Simulation summary

Within MACE-MPA-0 (machine-learned potential), wurtzite MgO (-3% biaxial strain parallel to (11-20)) (remark: without LO-TO splitting) is found to have a maximum zone-center phonon frequency (no LO-TO splitting) of 522 cm-1. In the lab, unstrained MgO (rocksalt, Fm-3m) shows a highest zone-centre phonon of 396.5 cm⁻¹ (single crystal, 295 K, infrared reflectance).

Cr1 Hf2 N3 (No. 164) was studied in SevenNet-l3i5 (machine-learned potential) (remark: without LO-TO splitting), where its maximum zone-center phonon frequency (no LO-TO splitting) equals 648 cm-1.

Within PET-OMat-S (machine-learned potential), MnFePt6 (P4/mmm) (remark: without LO-TO splitting) is found to have a maximum zone-center phonon frequency (no LO-TO splitting) of 197 cm-1.

Bi1 Pb1 (No. 166) was studied in r2SCAN (remark: without LO-TO splitting), where its maximum zone-center phonon frequency (no LO-TO splitting) equals 65 cm-1.

Within PBE, Hf1 Mg2 O6 Si1 (No. 146) (remark: without LO-TO splitting) is found to have a maximum zone-center phonon frequency (no LO-TO splitting) of 689 cm-1.

Within PET-MAD-S 1.6 (machine-learned potential), Cs4TiSnCl12 (P4/mmm) (remark: without LO-TO splitting) is found to have a maximum zone-center phonon frequency (no LO-TO splitting) of 333 cm-1.

TlInS<sub>2</sub>-III (+2% biaxial strain parallel to (11-20)) was studied in PBEsol (remark: without LO-TO splitting), where its maximum zone-center phonon frequency (no LO-TO splitting) equals 277 cm-1.

Within PET-OMat-S (machine-learned potential), ZrSiC2 (P63mc) (remark: without LO-TO splitting) is found to have a maximum zone-center phonon frequency (no LO-TO splitting) of 775 cm-1.

Ba2 Bi1 Nb1 O6 (No. 25) was studied in SevenNet-0 (machine-learned potential) (remark: without LO-TO splitting), where its maximum zone-center phonon frequency (no LO-TO splitting) equals 728 cm-1.

CdCoO2 (Pmc21) was studied in PET-OMat-S (machine-learned potential) (remark: without LO-TO splitting), where its maximum zone-center phonon frequency (no LO-TO splitting) equals 501 cm-1.

Cd1 Mg1 Se2 (No. 156) was studied in LDA (remark: without LO-TO splitting), where its maximum zone-center phonon frequency (no LO-TO splitting) equals 289 cm-1.

Cd1 Pb1 Se1 Te1 (No. 25) was studied in PW91 (remark: without LO-TO splitting), where its maximum zone-center phonon frequency (no LO-TO splitting) equals 148 cm-1.

Within CHGNet 0.3.0 (machine-learned potential), trigonal Te (No. 152) (remark: doubtful: it relaxed to a cell whose proportions differ from the given one's by over 8%; without LO-TO splitting) is found to have a maximum zone-center phonon frequency (no LO-TO splitting) of 141 cm-1. In experiments on Te (P3121), the highest zone-centre phonon is 140 cm⁻¹ (trigonal, 300 K, Raman scattering).

Within MACE-MPA-0 (machine-learned potential), O6 Pb2 Sn1 Ti1 (No. 38) (remark: without LO-TO splitting) is found to have a maximum zone-center phonon frequency (no LO-TO splitting) of 668 cm-1.

Ge1 N8 Si2 Sn3 (No. 6) was studied in MACE-MPA-0 (machine-learned potential) (remark: without LO-TO splitting), where its maximum zone-center phonon frequency (no LO-TO splitting) equals 828 cm-1.

Within PBEsol, Cs2GeI6 (Fm-3m) (-2.4% uniaxial strain along [110]) (remark: without LO-TO splitting) is found to have a maximum zone-center phonon frequency (no LO-TO splitting) of 166 cm-1.

Within Stillinger-Weber (force field), S1 Se1 Zn2 (No. 115) (+1.6% biaxial strain parallel to (110)) (remark: without LO-TO splitting) is found to have a maximum zone-center phonon frequency (no LO-TO splitting) of 436 cm-1.

Within PET-OMat-S (machine-learned potential), Bi1 Ca6 N2 Pb1 (No. 225) (remark: without LO-TO splitting) is found to have a maximum zone-center phonon frequency (no LO-TO splitting) of 369 cm-1.

Within GFN1-xTB (tight binding), CaF2-type CoSi<sub>2</sub> (-1% [111] uniaxial strain) (remark: without LO-TO splitting) is found to have a maximum zone-center phonon frequency (no LO-TO splitting) of 342 cm-1.

P1 Ta1 (No. 187) (same cell size and shape as MoP) was studied in r2SCAN (remark: without LO-TO splitting), where its maximum zone-center phonon frequency (no LO-TO splitting) equals 417 cm-1. In experiments on unstrained P1 Ta1 (I41md), the highest zone-centre phonon is 411 cm⁻¹ (single crystal, Raman at room temperature).

A sheet of Cd1 Cl2 was studied in PBEsol (remark: without LO-TO splitting), where its maximum zone-center phonon frequency (no LO-TO splitting) equals 233 cm-1.

Bi2 Co2 Ti1 Zr1 (No. 115) was studied in PET-OMat-S+D3(BJ) (machine-learned potential) (remark: without LO-TO splitting), where its maximum zone-center phonon frequency (no LO-TO splitting) equals 251 cm-1.

Within LDA, Ni1 Si1 (No. 59) (remark: without LO-TO splitting) is found to have a maximum zone-center phonon frequency (no LO-TO splitting) of 430 cm-1. As measured, Ni1 Si1 (Pnma) has a highest zone-centre phonon of 398 cm⁻¹ (film, Raman scattering at room temperature).

Within PET-OMat-S (machine-learned potential), NbWAl10 (P312) (remark: without LO-TO splitting) is found to have a maximum zone-center phonon frequency (no LO-TO splitting) of 372 cm-1.